PBEsol gives CsAuTe3 (C2/c) (remark: doubtful: the gap is so narrow that the bands may be inverted) a hole eff. mass (directional harmonic avg.) of 0.470 mₑ.
PBEsol predicts that CsI2 (C2/m, No. 12) (+2% biaxial strain in the (100) plane) has a strain energy Es of 1.592 meV/atom and a mean in-plane stress σ∥ (positive = tensile) of 0.231 GPa.
PET-OMat-S+D3(BJ) (machine-learned potential) gives LiTiRuAs (F-43m, No. 216) a longitudinal acoustic velocity (polycrystalline average) of 6.004 km/s, a polycrystalline shear wave velocity of 3.215 km/s and a Debye temperature from elastic wave velocities of 452.8 K.
LDA gives Na5Sn2 (R-3m, No. 166) an electronic DOS in a window of about ±0.2 eV centered on the Fermi energy of 0.232 states/eV per atom.
HSE06 predicts that SrRuHgH6 (R3m) (remark: doubtful) has an average electron effective mass of 1.85 mₑ.
HSE06 gives Mg4Pt2SnGe (P-6m2, No. 187) an electronic DOS in a window of about ±0.2 eV centered on the Fermi energy of 0.152 states/eV per atom.
vdW-DF-C09 predicts that Cu3Pt (R-3m) (on the lattice of Cu3Ni) has an electronic DOS in a window of about ±0.2 eV centered on the Fermi energy of 0.362 states/eV per atom and an average band velocity magnitude at EF of 7.739 10⁵ m/s.
r²SCAN+D3(BJ) gives TeSe3O8 (Ama2, No. 40) a mean atomic volume of 15 Å3/atom.
optB88-vdW gives KAuSe2 (P4/mbm) a mean atomic volume of 28 Å3/atom. Measurements on it find a volume of 27.16 Å³/atom (diffraction).
PBEsol gives K2PbSe2 (P-3m1, No. 164) a bulk elastic modulus of 26 GPa.
r2SCAN gives Ga3AlPN3 (Pm, No. 6) (-1.6% uniaxial strain along [100]) a mean atomic volume of 13 Å3/atom.
r2SCAN predicts that HfAuZn2 (F-43m, No. 216) (remark: without LO-TO splitting) has a highest phonon wavenumber at q = 0 (without LO–TO splitting) of 162 1/cm.
LDA gives ordered Rb0.5K0.5Br (Fm-3m, No. 225) a mean atomic volume of 30 Å3/atom.
r²SCAN+D4+SOC gives La2AlCd (Cmmm, No. 65) a computed band-gap energy of 0.0 eV.
LDA (VWN) predicts that Ti3TaIn2 (P4/mmm, No. 123) (at 7.5 GPa) has a computed band-gap energy of 0.0 eV.
PBEsol gives Al4Ge (I4/m, No. 87) a ΔEf of 0.1 eV atom⁻¹.